Calculated properties

[PET-MAD-S 1.6 (machine-learned potential)] LiGa3 (Pm-3m) (remark: without LO-TO splitting): highest optical phonon frequency at Γ = 315 cm⁻¹
[PET-MAD-S 1.6 (machine-learned potential)] GaBSb2 (P3m1) (remark: without LO-TO splitting): highest optical phonon frequency at Γ = 544 cm⁻¹
[PET-OMat-S (machine-learned potential)] SnSi3 (P-3m1) (remark: without LO-TO splitting): highest optical phonon frequency at Γ = 459 cm⁻¹
[PBEsol] β-cristobalite silicon(IV) oxide (Fd-3m), +2.4% [111] uniaxial strain, lateral dimensions fixed (remark: without LO-TO splitting): highest optical phonon frequency at Γ = 1154 cm⁻¹; vs measured: unstrained SiO2 (P42/mnm): highest zone-centre phonon 966.2 cm⁻¹ (Raman)
[LDA] MoSe2, sheet (remark: without LO-TO splitting): highest optical phonon frequency at Γ = 360 cm⁻¹
[MACE-MPA-0 (machine-learned potential)] CsLi2Sb (Fm-3m) (remark: without LO-TO splitting): highest optical phonon frequency at Γ = 197 cm⁻¹
[PBEsol] GeSiO4 (Cmmm), uniaxially strained by -0.75% along [100] (remark: without LO-TO splitting): highest optical phonon frequency at Γ = 879 cm⁻¹
[PBEsol] ilmenite-type lithium metatantalate (remark: without LO-TO splitting): highest optical phonon frequency at Γ = 777 cm⁻¹